Computed values

compound; symmetry; case; theory; remark; result; experiment
RbScO2; R-3m, no. 166; -; HSE06; -; "computed minimum direct energy gap 5.32 eV; computed band gap including spin-orbit coupling 4.90 eV"; -
Ho3CrO6; R-3, no. 148; -; r2SCAN+rVV10; "4f moments left out; the magnetic order is undecided"; total magnetic moment per atom 0.00 μB/atom; -
wolframite-type MgWO4; P2/c; -; an optimally tuned hybrid with spin-orbit coupling; -; computed Eg 5.53 eV; band gap = 4.06 eV (wolframite, direct, optical absorption)
Cu2RuO5; I4mm; -; r2SCAN+U+rVV10; -; interlayer sliding barrier 2.26 meV/Å^2; -
Mg15HgZn16S32; I-4m2, no. 119; -; r2SCANh; -; computed Eg 3.64 eV; -
BaNb2O4(0 1 0) surface; Pbcm, no. 57; -; the study of adsorption in HSE06+D4 (starting from r2SCAN's structures); at this coverage; H* adsorption energy ΔE_ads (hybrid DFT, HSE06+D4) 0.23 eV; -
Ho2AuIn3; P3m1, no. 156; -; r2SCAN; -; enthalpy of formation -0.70 eV atom⁻¹; -
Y16Al15TiO48; P-1, no. 2; -; r2SCAN0; -; "calculated density 5.43 g/cm^3; energy above the convex hull of competing phases 5 meV per atom"; -
HfZr2O; C2/c; -; LDA; -; atomic volume 16.8 Å3/atom; -
AcTe2S; Cmcm, no. 63; neutral S vacancy (V_S); r2SCAN; -; ΔM_tot per vacancy 0.00 μB; -
CoO2 (cobalt dioxide); C2/m, no. 12; element: Co; PBEsol+U+V (U and V by linear response); -; PBEsol+U+V max. site moment 1.16 μB; -
BiAu3(NO2)4(NO3)16; P-1; -; HSE06+D3; -; atomic volume 13.4 Å3/atom; -
Ba3ZnNb2O9; P-3m1; -; r2SCAN; -; "elongation of the Wulff polyhedron 1; degree of flatness of the equilibrium particle shape 1.18; relative area of the most exposed facet family in the Wulff construction 50 %; Wulff-averaged surface energy 0.98 J m⁻²; energy of formation for a particle 5 nanometres in size -2.908 eV atom⁻¹; Wadell sphericity of the Wulff polyhedron 0.94"; -
ScRe2O6; P21/c, no. 14; -; r2SCAN+rVV10; -; B0 254 GPa; -
rock-salt indium arsenide(1 1 0) surface; -; -; r2SCAN+rVV10; -; γ_surf 0.72 J m⁻²; InAs (F-43m): surface energy = 0.43 J/m² (single crystal, (110) face, indentation)
pyrochlore Lu2V2O7; Fd-3m; -; r2SCAN+U; -; enthalpy of formation -3.18 eV atom⁻¹; -
CuAu-ordered GaAlAs2; P-4m2; (100) surface, against: water; band alignment (HSE06, as a correction to r2SCAN+rVV10); -; "band-edge margin for hydrogen production at pH 7 with the HSE06 hybrid functional 0.36 eV; HSE06 driving force for water oxidation at pH 7 0.29 eV; lesser of the H₂ and O₂ evolution margins in neutral water at the lowest-energy facet with the HSE06 hybrid functional 0.29 eV"; -
Al5As3S3; Pmm2, no. 25; -; r2SCAN+rVV10; -; atomic volume 22.6 Å3/atom; -
Tb2Ir3Ga; R-3m, no. 166; -; r2SCAN; 4f moments left out; total magnetic moment per atom 0.00 μB/atom; -
α-LiMgP; -; -; evGW0; -; computed Eg 2.85 eV; optical gap = 2.43 eV (taken as a direct gap, at an unstated temperature)
Na4GaTiSi2O8(PO4); Cc, no. 9; -; r2SCAN; -; total magnetic moment per atom 0.00 μB/atom; -
Lu2Ir3Si; R-3m, no. 166; -; r2SCAN; -; computed Eg 0.00 eV; -
Ba4ZrO6; I4/mmm, no. 139; -; r2SCAN; -; B0 93 GPa; -
ordered Ga0.75Al0.25P; I-42m, no. 121; -; DD-r2SCANH with spin-orbit coupling; -; computed Eg 2.40 eV; -